Calculations on In2YAlN4 (#156) (+1.5% biaxial strain in the (0001) plane) with HSE06@PBE yield a theoretical minimum direct band gap of 1.556 eV.
Calculations on ordered GeS0.5Se0.5 (#31) with GW (G₀W₀@PBE) yield a theoretical minimum direct band gap of 1.423 eV. In the lab, GeS0.5Se0.5 (alloy, Pnma) shows a smallest direct gap of 1.38 eV (polarised absorption and photoreflectance).
Calculations on 2H-tungsten(IV) selenide (#194) (at 2 GPa) with LDA (VWN) yield a theoretical minimum direct band gap of 1.548 eV. Measurements on WSe2 (2H, P63/mmc) at ambient pressure find a smallest direct gap of 1.71 eV (77 K, A exciton transition energy, exciton binding not added).
Calculations on InGa2ScN4 (P3m1) (-1% uniaxial strain along [0001]) with HSEsol yield a theoretical minimum direct band gap of 2.256 eV.
With PBE0@PBE, we obtain for LaAgSTe (#14) (+1.6% biaxial strain in the (010) plane) a theoretical minimum direct band gap of 2.194 eV.
With r²SCAN, we obtain for BaPbSn2O6 (P4/mmm) a theoretical minimum direct band gap of 2.661 eV.
With HSE06@PBE, we obtain for lanthanum yttriate (#164) (+0.5% biaxial strain in the (10-10) plane) a theoretical minimum direct band gap of 5.749 eV.
Calculations on Na6LiAgS4 (#12) (-1% biaxial strain in the (010) plane) with GGA-PBEsol yield a theoretical minimum direct band gap of 2.622 eV.